Calculated properties

| Formula | Symmetry | Case | measured | Functional | Remark | Magnetic moment [μB/atom] |
|---|---|---|---|---|---|---|
| tetragonal Sr2RuSnO6 | P4/mmm | - | - | DFT-PBEsol | not the ground state | 0.16 |
| orthorhombic MnCo2Ni | Pmm2 | - | - | DFT-PBE | - | 1.44 |
| D03 Fe3Ga | Fm-3m | - | - | DFT-PBEsol | - | 1.47 |
| orthorhombic MoCr2Pb6 | C222 | - | - | DFT-r2SCAN | not the ground state | 1.00 |
| monoclinic CuSe2O5 | C2/c | +0.75% biaxial strain parallel to (010) | - | rev-vdW-DF2 | not the ground state | 0.12 |
| trigonal CoZnOTe | P3m1 | - | - | PBE+U | - | 0.66 |
| hexagonal ReSeTe | P-6m2 | - | - | DFT (LDA) | - | 0.07 |
| orthorhombic Rb2MnO2 | Pbcn | - | - | DFT-r2SCAN | - | 0.00 |
| tetragonal Mn2AuAl | P4/mmm | using the Mn2AuZn cell parameters | - | DFT-PBEsol | - | 0.00 |
| MoReSe4 | P-6m2 | - | - | PBE+D3(BJ) | - | 0.04 |
| AlB2-type HoB2 | - | - | net moment 3 μB/atom (in a field of 5 T, at 2 K, by magnetisation, on a single crystal) | DFT-r2SCAN | - | 1.33 |
| IrMn | C2/m | +1.5% biaxial strain in the (001) plane, other dimensions held | - | DFT-PBEsol | - | 0.00 |